{"compound": "chalcopyrite-type ZnGeP₂", "method": "WC", "me* [m_0]": 0.36}
{"compound": "TaNb7C8", "space_group": "Fmm2", "method": "MACE-MPA-0 (machine-learned potential)", "remark": "without LO-TO splitting", "top zone-centre optical mode [cm-1]": 506}
{"compound": "LaMn₉P₄", "space_group": "I4/mcm, no. 140", "method": "DFT (PBE)", "calculated k-mesh bandgap (can be wider than the actual bandgap, values under 0.1 eV given as 0) [eV]": 0.00}
{"compound": "tungstenite (WS₂)", "space_group": "P6₃/mmc, no. 194", "system": "-0.75% uniaxial strain along [11-20]", "experimental value": "unstrained WS2 (P63/mmc): volume = 17.68 Å³/atom (diffraction)", "method": "r²SCAN+D3(BJ)", "volume [Å³/atom]": 17.9}
{"compound": "NbMo₃C₂N₂", "space_group": "P3m1, no. 156", "method": "optB86b-vdW", "electronic DOS in a window of about ±0.2 eV centered on the Fermi energy [states/eV per atom]": 0.337}
{"compound": "ordered Hf₀.₅Zr₀.₅Sn₀.₅Si₀.₅O₄", "space_group": "Pmmm, no. 47", "method": "AM05", "me* [m_0]": 0.49}
{"compound": "InGaS2", "space_group": "P-6m2", "method": "MACE-MPA-0+D3(BJ) (machine-learned potential)", "lowest optical-branch frequency at the BZ center (negative for an imaginary mode) [cm-1]": 17.10}
{"compound": "cubic LaH₃", "system": "+0.5% uniaxial strain along [110]", "method": "MACE-MPA-0 (machine-learned potential)", "lowest optical-branch frequency at the BZ center (negative for an imaginary mode) [cm-1]": 372.9}
{"compound": "CaIn₂Si₂", "space_group": "P4mm, no. 99", "system": "+0.5% uniaxial strain along [001]", "method": "PBE+D4", "electronic DOS in a window of about ±0.2 eV centered on the Fermi energy [states/eV per atom]": 0.168, "strain energy per atom [meV atom⁻¹]": 0.102, "uniaxial stress (tension positive) [GPa]": 0.281}
{"compound": "ordered LaAl₀.₅In₀.₅Ge₀.₅Si₀.₅", "space_group": "Imm2, no. 44", "system": "+0.75% uniaxial strain along [100]", "method": "DFT (PBEsol)", "volume [Å³/atom]": 23.8}
{"compound": "ordered Hf₀.₅Zr₀.₅SSe", "system": "atomically thin sheet, +1% biaxial strain in its plane", "method": "HSE06@PBE", "remark": "doubtful", "valence band maximum below the vacuum level [eV]": 6.41}
{"compound": "Mg3SeTe2", "space_group": "Imm2", "system": "+2.25% biaxial strain in the (010) plane", "method": "r2SCAN meta-GGA", "calculated smallest valence-to-conduction band gap at the same k-point [eV]": 2.751}